formula, symmetry, system, method, volume [Å³ per atom], lab value
HfONH, Pnma, -, r2SCAN+D4, 9.2, -
MnLiO2, P21/c, -, r²SCAN, 9.1, MnLiO2 (Pmmn): volume 9.23 Å³/atom (diffraction)
V5CoB12, P6/mmm, -, r²SCAN, 7.8, -
Li20Co11O32, C2, -, r2SCAN+U, 8.1, -
Ge3Mo4Se11, P3, -, r2SCAN+D4, 24.2, -
CaC2, Immm, -, r²SCAN, 16.4, CaC2 (P-1): volume 16.32 Å³/atom (diffraction)
KRbO, F-43m, -, r²SCAN, 23.6, -
YBS3, Pna21, -, HSEsol, 18.5, -
NbOTe, P4/nmm, -, r2SCAN+rVV10, 18.7, -
Ni2ZrSi3, I4/mmm, -, r²SCAN, 13.9, -
La2CrO2Br4, P-1, -, r2SCAN+U, 24.6, -
Al2Os2LaB, P4/mmm, -, r²SCAN, 16.9, -
Ω-MoU2, -, -, PBE, 18.4, -
SnMgCu2S4, Pm, non-spin-polarized, r²SCAN, 18.6, -
Sr2CoUO6, P21/c, -, r2SCAN+U, 13.8, -
Ni2ZrP2, I4/mmm, -, r²SCAN, 12.9, -
Al2BaTe4, P4/nbm, -, HSEsol, 34.2, volume 34.77 Å³/atom (diffraction)
Ti5Sb3, P63/mcm, -, PBEsol, 18.4, Ti5Sb3 (Pnma): volume 19.00 Å³/atom (diffraction)
Tl2PdSnSe4, I4/mcm, -, r2SCAN+rVV10, 27.0, -
CoO2H2, C2/m, -, r2SCAN+rVV10, 8.9, -
BaSrHg2O4, Pnnm, -, r²SCAN, 21.9, -
PdAg2Br6, C2, -, r²SCAN, 28.0, -
CsMnCrF6, F-43m, -, PBE, 15.9, -
AgCaSr, Pnma, -, r²SCAN, 34.0, -